At the HSE06 level, a Zr-for-Al substitution in 3C-AlN (1-in-27 replacement) shows a computed widest gap near the Fermi level of 4.297 eV and a computed gap between filled and empty levels of 0.000 eV. Experimentally, undoped AlN (zinc blende, F-43m) has a band gap of 5.34 eV (indirect). According to r²SCAN+D3(BJ)-ATM, BaZnCO3F2 (No. 176) has a computed widest gap near the Fermi level of 5.786 eV and a computed gap between filled and empty levels of 5.786 eV. According to HSE06, neutral Cd on the Zn site in beryllium cadmium zinc telluride BeCdZnTe3 (No. 156) (calculated in a cell of 24 atoms) has a computed widest gap near the Fermi level of 2.140 eV and a computed gap between filled and empty levels of 2.140 eV. According to r²SCAN+D3(BJ), a neutral Te vacancy defect (site 2 of 5) in Mg2Cd4SeTe5 (No. 25) (calculated in a cell of 24 atoms) has a computed widest gap near the Fermi level of 1.472 eV and a computed gap between filled and empty levels of 1.472 eV. At the HSE06 level, neutral Hg on the Zn site (site 2 of 7) in ordered Hg0.125Zn0.875Se0.125Te0.875 (No. 6) (calculated in a cell of 32 atoms) shows a computed widest gap near the Fermi level of 1.428 eV and a computed gap between filled and empty levels of 1.428 eV. According to B3LYP, ordered Hf0.5Ti0.25Zr0.25O2 (No. 82) has a computed widest gap near the Fermi level of 5.328 eV and a computed gap between filled and empty levels of 5.328 eV. At the HSE06 level, RbGaPH (No. 156) shows a computed widest gap near the Fermi level of 2.554 eV and a computed gap between filled and empty levels of 2.554 eV. At the RS-DDH level, a neutral Ba vacancy defect in barium zirconium sulfide Ba6ZrS8 (No. 225) (calculated in a cell of 30 atoms) shows a computed widest gap near the Fermi level of 2.413 eV, a computed gap between filled and empty levels of 0.135 eV, a net spin moment of the cell of 2 μB and a largest spin moment on one atom of 0.359 μB. According to GGA-PBEsol, ordered CdS0.6Se0.4 (No. 5) has a computed widest gap near the Fermi level of 0.768 eV and a computed gap between filled and empty levels of 0.768 eV. At the DD-r²SCANH level, Sn3PtS7Te (No. 160) shows a computed widest gap near the Fermi level of 1.178 eV and a computed gap between filled and empty levels of 1.178 eV. According to HSE12s, neutral As on the Al site (next to 3 As and 1 P) in Al3B2P3As2 (No. 160) (calculated in a cell of 70 atoms) (remark: doubtful) has a computed widest gap near the Fermi level of 0.791 eV. According to B3LYP, the lead cadmium sulfide Pb5CdS6 (No. 164) has a computed widest gap near the Fermi level of 1.490 eV and a computed gap between filled and empty levels of 1.490 eV. According to GGA-PBEsol, a neutral Ag vacancy defect (site 1 of 2) in scandium silver gallium sulfide ScAg2GaS4 (No. 82) (calculated in a cell of 32 atoms) has a computed widest gap near the Fermi level of 1.798 eV and a computed gap between filled and empty levels of 0.000 eV. According to HSE06, GaAl2As2Sb (No. 44) has a computed widest gap near the Fermi level of 1.775 eV and a computed gap between filled and empty levels of 1.775 eV. According to r²SCAN+D4, a C-for-N substitution (next to 3 B) in AlB4N5 (No. 44) (1-in-25 replacement) has a computed widest gap near the Fermi level of 2.888 eV and a computed gap between filled and empty levels of 0.679 eV. At the DD-r²SCANH level, ordered Ba0.5Sr0.5SO4 (No. 164) shows a computed widest gap near the Fermi level of 9.396 eV and a computed gap between filled and empty levels of 9.396 eV. According to HSE06, an Os-for-Ir substitution in Nb-Ir-Ga-Bi compound Nb2Ir2GaBi (No. 43) (1-in-8 replacement) has a computed widest gap near the Fermi level of 0.851 eV and a computed gap between filled and empty levels of 0.000 eV. According to r²SCAN, a neutral Ag vacancy defect in rubidium silver chromium chloride Rb2AgCrCl6 (No. 225) (calculated in a cell of 40 atoms) has a computed widest gap near the Fermi level of 1.710 eV and a computed gap between filled and empty levels of 0.000 eV. According to HSE06, a Cd-for-Ga substitution in GaAl3N3P (No. 6) (1-in-4 replacement) (remark: doubtful) has a computed widest gap near the Fermi level of 0.865 eV, a net spin moment of the cell of 0.000 μB and a largest spin moment on one atom of 0.000 μB. At the r²SCAN level, a neutral H vacancy defect (site 4 of 4) in a sheet of CuC3NH4I (calculated in a cell of 40 atoms) shows a computed widest gap near the Fermi level of 0.724 eV and a computed gap between filled and empty levels of 0.401 eV. According to HSE06, the scandium indium oxide ScInO3 (No. 146) has a computed widest gap near the Fermi level of 4.658 eV and a computed gap between filled and empty levels of 4.658 eV. According to LDA, an Au-for-vanadium substitution in lutetium vanadium oxide LuVO4 (No. 15) (1-in-4 replacement) has a computed widest gap near the Fermi level of 1.040 eV and a computed gap between filled and empty levels of 1.040 eV. As measured, LuVO4 (I41/amd) has an optical gap of 3.76 eV (at an unstated temperature, by optical absorption, on a single crystal). At the GGA-PBEsol level, a Si-for-P substitution (6-fold site) in potassium phosphide KP (No. 19) (1-in-16 replacement) (remark: doubtful) shows a computed widest gap near the Fermi level of 0.694 eV. According to HSE06, a neutral N vacancy (site 3 of 6) in Y2Sc3AlN6 (Pm) (24-atom cell) has a computed widest gap near the Fermi level of 0.877 eV and a computed gap between filled and empty levels of 0.000 eV. At the HSE06 level, a P-for-Ni substitution in barium nickel oxide BaNiO3 (No. 186) (P doping level: 25%) shows a computed widest gap near the Fermi level of 1.486 eV, a net spin moment of the cell of 1 μB and a largest spin moment on one atom of 0.999 μB. According to B3PW91, CsGdS2 (P63/mmc) has a computed widest gap near the Fermi level of 3.245 eV, a computed gap between filled and empty levels of 3.245 eV and a largest spin moment on one atom of 6.852 μB. At the HSEsol level, Na2AuCoO4 (Amm2) (remark: not the ground state) shows a computed widest gap near the Fermi level of 3.062 eV, a computed gap between filled and empty levels of 3.062 eV and a largest spin moment on one atom of 1.732 μB. At the HSE06 level, a neutral N interstitial in InAl7N8 (Cm) (32-atom cell) (remark: doubtful) shows a computed widest gap near the Fermi level of 2.004 eV. At the HSE06 level, a Be-for-Te substitution in gamma-TeO2 (1-in-8 replacement) shows a computed widest gap near the Fermi level of 4.178 eV and a computed gap between filled and empty levels of 4.178 eV. Measurements on undoped TeO2 (α, P41212) find an optical gap of 3.75 eV. At the HSE06 level, a 2D form of titanium chloride TiCl2 shows a computed widest gap near the Fermi level of 1.506 eV and a computed gap between filled and empty levels of 1.506 eV. At the vdW-DF-cx level, neutral As on the Al site (site 2 of 5) in In2Al5As6Sb (No. 8) (calculated in a cell of 42 atoms) shows a computed widest gap near the Fermi level of 0.611 eV and a computed gap between filled and empty levels of 0.611 eV. According to LAK, In2GaAs2Sb (No. 6) has a computed widest gap near the Fermi level of 0.361 eV and a computed gap between filled and empty levels of 0.361 eV.